First-principles data

We ran DFT (r2SCAN) on ordered SrHf0.5Ti0.5O3 in Amm2, No. 38 and found that its heat of formation is -3.6 eV atom⁻¹. We ran r²SCAN+rVV10 on GeSSe in Imma (remark: doubtful: it includes the strain energy of another functional's geometry) and found that its heat of formation is -0.2 eV atom⁻¹. When ZrMoS4 in P-6m2 is calculated with r²SCAN+rVV10, the heat of formation is -1.3 eV atom⁻¹. We ran PET-OMat-S (machine-learned potential) on HfV3Si3Ge in Pm, No. 6 and found that its heat of formation is -0.4 eV atom⁻¹. We ran DFT (PBEsol) on spinel HgCr2S4 and found that its heat of formation is -0.6 eV atom⁻¹. We ran DFT (PBE) on BaHfPCl in R3m, No. 160 (remark: doubtful: it includes the strain energy of another functional's geometry) and found that its heat of formation is -1.2 eV atom⁻¹. When ordered Hf0.6Zr0.4N in Immm, No. 71 is calculated with SevenNet-l3i5 (machine-learned potential), the heat of formation is -1.8 eV atom⁻¹. When BiAlH6 in Fm-3m is calculated with DFT (PBEsol), the heat of formation is 0.3 eV atom⁻¹. When ordered Sn0.5Ge0.4Si0.1 in Cm, No. 8 is calculated with DFT (LDA) (remark: doubtful: it includes the strain energy of another functional's geometry), the heat of formation is 0.1 eV atom⁻¹. We ran PET-OMAD-S (machine-learned potential) on HfNb3N4 in Pm-3m and found that its heat of formation is -1.4 eV atom⁻¹. We ran DFT (PBEsol) on HfTaNbN3 in Imm2 and found that its heat of formation is -1.5 eV atom⁻¹. We ran DFT (PBE) on Y2Zn17 in R-3m, No. 166 and found that its heat of formation is -0.2 eV atom⁻¹. When it is measured, the formation enthalpy is -533 kJ/mol (298 K, Zn vapour pressure). When ScBiAl2O6 in P4/mmm, No. 123 is calculated with DFT (PBEsol), the heat of formation is -2.6 eV atom⁻¹. When PtIrGeSi in Pmn21, No. 31 is calculated with DFT (PBEsol), the heat of formation is -0.6 eV atom⁻¹. When Cu5NiO8 in R-3m, No. 166 is calculated with DFT (PBE) (remark: doubtful), the heat of formation is -0.5 eV atom⁻¹. We ran MACE-MPA-0 (machine-learned potential) on wurtzite CdSe and found that its heat of formation is -0.6 eV atom⁻¹. When it is measured, the formation enthalpy is -34.6 kcal/mol, or -0.75 eV/atom (wurtzite, 298 K).